Computed values

We ran r2SCAN meta-GGA on tetragonal Rb₄Cu₃VF₁₂ (No. 139) and found that its magnetization M is 0.05 Bohr magnetons per atom. We ran DFT-LDA on α-Co and found that its magnetization M is 1.52 Bohr magnetons per atom. When Co (P63/mmc) is measured, the saturation moment per atom is 1.716 μB (saturation value at 0 K). We ran r²SCAN+rVV10 on B2 CoFe (No. 221) and found that its magnetization M is 2.40 Bohr magnetons per atom. When it is measured, the saturation moment per atom is 2.35 μB (CuZn type, 0 K, ordered state). When Sr2HfRuO6 (I4/m) (+2.4% uniaxial strain along [100], other dimensions held) is calculated with DFT (PBEsol), the magnetization M is 0.20 Bohr magnetons per atom. We ran DFT (PBEsol) on hexagonal FeCo₇ (No. 187) (+1.6% biaxial strain in the (0001) plane, other dimensions held) and found that its magnetization M is 1.66 Bohr magnetons per atom. When trigonal HfVTiO₆ (No. 156) (at 15 GPa) is calculated with DFT (PBEsol), the magnetization M is 0.11 Bohr magnetons per atom. When orthorhombic Ca₂Co₂O₅ (No. 55) is calculated with r2SCAN meta-GGA, the magnetization M is 0.55 Bohr magnetons per atom. When TaMnRuAl (F-43m) is calculated with DFT (PBE), the magnetization M is 0.24 Bohr magnetons per atom. We ran DFT (PBE) on CaFe4O8 (R-3m) and found that its magnetization M is 0.46 Bohr magnetons per atom. When tetragonal CoZnV₄O₈ (No. 82) is calculated with r2SCAN meta-GGA, the magnetization M is 0.36 Bohr magnetons per atom. When orthorhombic MnCoB₂ (No. 31) (+2.4% uniaxial strain along [001], other dimensions held) is calculated with DFT (PBE), the magnetization M is 0.50 Bohr magnetons per atom. When unstrained Co0.5Mn0.5B (alloy, Pnma) is measured, the saturation moment per atom is 0.4245 μB (VSM). When cubic DyPtBi (No. 216) (+3.6% biaxial strain in the (001) plane) is calculated with DFT (PBEsol), the magnetization M is 1.61 Bohr magnetons per atom. When orthorhombic Na₂Mn₂F₇ (No. 44) is calculated with r2SCAN meta-GGA, the magnetization M is 0.82 Bohr magnetons per atom. We ran r2SCAN meta-GGA on NaMnGeO4 (Cmcm) and found that its magnetization M is 0.57 Bohr magnetons per atom. When monoclinic CrFeCl₄ (No. 8) (-1.2% biaxial strain in the (001) plane) is calculated with rev-vdW-DF2, the magnetization M is 1.31 Bohr magnetons per atom. We ran rSCAN on a two-dimensional crystal of NiO (on the lattice of CuO) and found that its magnetization M is 0.64 Bohr magnetons per atom.